DFT results

orthorhombic CoP, (100) facet, 5.0 Å thick film
functional: DFT (LDA)
work function φ: 5.40 eV

NbMoAs₂ (Imm2), (100) facet, 8.3 Å thick film
functional: DFT (LDA)
work function φ: 4.61 eV

TiSi, slab cut parallel to the (010) plane, thickness ≈ 7 Å, Cu substituted for the outermost Si
functional: HSE03
remark: doubtful: this k-mesh is coarse for a metal
work function φ: 3.95 eV

PdNi (R-3m), (10-10) facet, 3.8 Å thick film
functional: DFT-PBEsol
work function φ: 4.98 eV

TlGaGe2Te2 (R3m), sheet, 2 layers
functional: r2SCAN+rVV10
remark: doubtful
work function φ: 4.53 eV

TiMoSi₄ (F222), (110) facet, 8.2 Å thick film
functional: DFT (r2SCAN)
work function φ: 4.29 eV

CoTe₂, slab cut parallel to the (010) plane, ~9 Å thick
functional: DFT-PBEsol
work function φ: 4.78 eV

TiPtNiAl₃ (Amm2), (010) facet, 5.8 Å thick film
functional: DFT-PBEsol
work function φ: 4.49 eV

CsCl-type RuSi (Pm-3m), (110) surface, 8.3 Å film
functional: DFT-PBE
work function φ: 4.89 eV

Zr2Au (I4/mmm), (100) surface, 5.0 Å film
functional: rev-vdW-DF2
work function φ: 3.88 eV

ordered NiGe₀.₅Si₀.₅ (Pmn2₁), (100) facet, 10.2 Å thick film
functional: DFT-PBE
work function φ: 4.68 eV

HfNi₂Si₂ (I4/mmm), (100) facet, 7.4 Å thick film
functional: DFT-PBEsol
work function φ: 4.76 eV

hexagonal NiSe, (10-10) facet, 12.7 Å thick film
functional: DFT (LDA)
work function φ: 5.17 eV

LaB₅C (P4mm), (110) facet, 11.8 Å thick film
functional: DFT (LDA)
work function φ: 4.93 eV

NbWS4 (Pm), sheet, 2 layers
functional: LDA+SOC
work function φ: 6.18 eV

ordered PdSe₀.₅Te₀.₅ (P-6m2), (11-20) facet, 8.1 Å thick film
functional: DFT (LDA)
work function φ: 5.20 eV

WTe₂ (Pmn2₁), nanosheet, 2-layer slab
functional: DFT-PBE
work function φ: 4.36 eV
lab value: WTe2 (Pmn21): work function 4.9 eV ((001) face, laser ARPES)

ordered Ga₀.₅Al₀.₅Sb (Cm), (010) facet, 5.6 Å thick film
functional: DFT-PBE
work function φ: 4.37 eV

W₂MoSi₆ (C222), (001) facet, 13.3 Å thick film
functional: DFT (LDA)
work function φ: 4.69 eV

α-Ta, (001) facet, 13.1 Å thick film
functional: DFT-PBEsol
work function φ: 3.93 eV
lab value: work function 4.15 eV (single crystal, (001) face)

FePS₃, nanosheet
functional: RPBE
work function φ: 4.91 eV

CaAgP (P-62m), (10-10) facet, 6.0 Å thick film
functional: DFT-PBEsol
remark: doubtful
work function φ: 2.90 eV

MnFe (P4/mmm), (110) facet, 6.9 Å thick film
functional: DFT (LDA)
remark: doubtful
work function φ: 4.39 eV

TiS (P-6m2), (11-20) surface, 11.4 Å film
functional: DFT-PBEsol
work function φ: 3.73 eV